Task: estimate the DFT (r2SCAN) result for the W-Mn compound W<sub>5</sub>Mn<sub>3</sub> [P4/mmm].
Answer: calculated energy band gap 0.00 eV

Q: What does SevenNet-l3i5 (machine-learned potential) give for MnFe2Al3 [P4/mmm] (remark: without LO-TO splitting)?
A: The ω<sub>max</sub>(Γ) is 378 1/cm.

Q: What does SCAN0 give for MgAl<sub>2</sub>SnO<sub>6</sub> (magnesium aluminum tin oxide) [P-3m1]?
A: The calculated min. direct gap is 2.680 eV and the 50th-percentile optical transition energy is 13.54 eV.

Q: What does DFT (PBEsol) give for CaLaMn<sub>4</sub>Ge<sub>4</sub> (calcium lanthanum manganese germanide) [P4/mmm]?
A: The magnetic moment per atom is 0.78 μB/atom.

Q: What does HISS give for the La-Au-Al compound LaAu<sub>4</sub>Al<sub>3</sub> [P4/mmm]?
A: The wavenumber of the lowest-lying optical phonon at the Brillouin zone centre (negative if imaginary) is 43.84 1/cm.

Task: estimate the hybrid DFT (HSE06) result for Sn<sub>5</sub>Mg<sub>2</sub>Se<sub>3</sub>Te<sub>4</sub> [Imm2].
Answer: calculated energy band gap 0.50 eV

Q: What does PET-OMAD-S (machine-learned potential) give for MgAl<sub>2</sub>P<sub>2</sub> (magnesium aluminum phosphide) [P6<sub>3</sub>/mmc] (remark: without LO-TO splitting)?
A: The ω<sub>max</sub>(Γ) is 434 1/cm.

Task: estimate the DFT (PBEsol) result for the Ti-Ta-Ni-Cu compound TiTaNiCu<sub>2</sub> [P4/nmm] (remark: doubtful).
Answer: N(E) within ~0.2 eV of E<sub>F</sub> 0.504 states/eV per atom

Task: estimate the BEEF-vdW result for the Hf-Mn-Ga compound HfMn<sub>2</sub>Ga<sub>5</sub> [I4/mmm] (ferromagnetic (110) sheets with alternating magnetization).
Answer: magnetic moment per atom 0.00 μB/atom

Task: estimate the DFT (r2SCAN) result for LaBiS [P4/nmm] (-1.6% biaxial strain in the (001) plane).
Answer: mean atomic volume 27.4 A^3/atom

Q: What does hybrid DFT (HSE06) give for LiBi<sub>2</sub>NbO<sub>6</sub> (lithium bismuth niobium oxide) [R3] (R3 ordering, 67% unlike pairs) (remark: doubtful: a label or description may not fit the structure that was computed)?
A: The threshold energy for strong absorption (10 per micrometer) is 3.866 eV, the reflectance at 589 nm is 19.25 %, the refractive index at 589 nm is 2.564, the imaginary refractive index (589 nm) is 0.000, the refractive index at 193 nm is 2.425 and the imaginary refractive index (193 nm) is 1.879.

Task: estimate the DFT (PBEsol) result for the Mn-Ir-Ga compound MnIr<sub>2</sub>Ga [Fm-3m].
Answer: magnetic moment per atom 1.01 μB/atom

Task: estimate the MACE-MPA-0+D3(BJ) (machine-learned potential) result for Mg3Ga3Si2SbO14 [P321].
Answer: mean atomic volume 11.1 A^3/atom

Task: estimate the vdW-DF-cx result for SrY3Mg4 [P4/mmm].
Answer: mean atomic volume 28.5 A^3/atom

Experiment gives Zr5Al3 (I4/mcm) a = 11.049, c = 5.396 Å (W5Si3 type). Experiment gives Zr5Al3 (phase not stated) a density of 5.392 g/cm³ (X-ray density).
Task: estimate the DFT (r2SCAN) result for the Zr-Al compound Zr<sub>5</sub>Al<sub>3</sub> [I4/mcm].
Answer: unit-cell parameter a 11.06 angstrom, c 5.389 angstrom, crystallographic density D<sub>x</sub> 5.410 g/cm^3, average nearest-neighbor distance ⟨d<sub>NN</sub>⟩ 2.845 angstrom, shortest center-to-vertex distance in the Al coordination polyhedron 2.695 angstrom and longest Al–neighbour distance in the first coordination sphere 3.138 angstrom

Q: What does DFT (r2SCAN) give for Zr<sub>6</sub>Ge<sub>2</sub>N [P-31m] ((11-20)-plane biaxial strain: -2%)?
A: The unit-cell parameter a is 6.202 angstrom, the c is 5.332 angstrom, the crystallographic density D<sub>x</sub> is 6.472 g/cm^3, the average nearest-neighbor distance ⟨d<sub>NN</sub>⟩ is 2.395 angstrom, the shortest center-to-vertex distance in the N coordination polyhedron is 2.331 angstrom and the longest N–neighbour distance in the first coordination sphere is 2.332 angstrom.

Task: estimate the HISS result for Ca<sub>6</sub>Y<sub>2</sub>O (calcium yttrium oxide) [Fm-3m] (using the Ca<sub>6</sub>Sc<sub>2</sub>O cell parameters).
Answer: calculated energy band gap 0.00 eV

As measured, unstrained UCoGa5 (P4/mmm) has a volume of 17.24 Å³/atom (diffraction).
Q: What does hybrid DFT (HSE06) give for the U-Co-Ga compound UCoGa<sub>5</sub> [P4/mmm] ((001)-plane biaxial strain: +0.5%)?
A: The mean atomic volume is 16.7 A^3/atom.

Task: estimate the DFT (r2SCAN) result for Ti<sub>4</sub>Ir<sub>2</sub>Co<sub>4</sub>NiPtAl<sub>4</sub> [I-42m] (uniaxial [001] strain of +2%, laterally clamped).
Answer: magnetic moment per atom 0.37 μB/atom

Task: estimate the DFT (LDA) result for SrCd2Br6 [C2/m].
Answer: effective mass of electrons 0.31 mₑ

Q: What does DFT (r2SCAN) give for the Co-Pd-Pt compound Co<sub>3</sub>PdPt<sub>2</sub> [Amm2] (ferromagnetic (010) sheets with alternating magnetization)?
A: The magnetic moment per atom is 0.00 μB/atom.

Q: What does DFT (r2SCAN) give for LaV2Si2C [P4/mmm]?
A: The N(E) within ~0.2 eV of E<sub>F</sub> is 0.581 states/eV per atom.

Experimentally, MoAl5 (R-3c) has a volume of 15.47 Å³/atom (diffraction).
Q: What does r2SCAN+rVV10 give for the Mo-Al compound MoAl<sub>5</sub> [R-3c]?
A: The mean atomic volume is 15.1 A^3/atom.

Task: estimate the DFT (r2SCAN) result for LiS8 [Cm] (at 1.5 GPa).
Answer: longest S–neighbour distance in the first coordination sphere 1.900 angstrom and volume change -6.329 %

Task: estimate the N12 result for the Ca-Mg-La-Ir compound CaMg<sub>3</sub>La<sub>2</sub>Ir<sub>4</sub> [C222].
Answer: mean atomic volume 21.1 A^3/atom

Task: estimate the hybrid DFT (HSE06) result for Ti<sub>3</sub>C<sub>2</sub>Si [P6<sub>3</sub>/mmc] (at 6 GPa).
Answer: N(E) within ~0.4 eV of E<sub>F</sub> 0.245 states/eV per atom

Q: What does MS-B86bl give for Al<sub>2</sub>B<sub>3</sub>N<sub>3</sub>P<sub>2</sub> [I-4m2]?
A: The reflectance at 589 nm is 18.24 %, the refractive index at 589 nm is 1.490, the imaginary refractive index (589 nm) is 1.044, the refractive index at 193 nm is 2.780 and the imaginary refractive index (193 nm) is 1.867.

Q: What does MACE-MPA-0 (machine-learned potential) give for Cd<sub>3</sub>MgS<sub>2</sub>Te<sub>2</sub> [Pm]?
A: The mean atomic volume is 30.8 A^3/atom.

Q: What does DFT (PBEsol) give for CdZn2HgSe3Te [Cm] (Cm order with 50% unlike pairs)?
A: The heat of formation is -0.44 eV per atom.

Task: estimate the DFT (LDA) result for the Ta-Pd compound TaPd [P4/nmm].
Answer: heat of formation -0.39 eV per atom

Q: What does DFT (PBEsol) give for Cs2Rb2AgAuP2 [C2] (+3.6% shear strain between [010] and [100])?
A: The calculated min. direct gap is 0.942 eV.

Q: What does hybrid DFT (HSE06) give for ZrMo4Se10 [P-3m1]?
A: The N(E) within ~0.4 eV of E<sub>F</sub> is 0.382 states/eV per atom.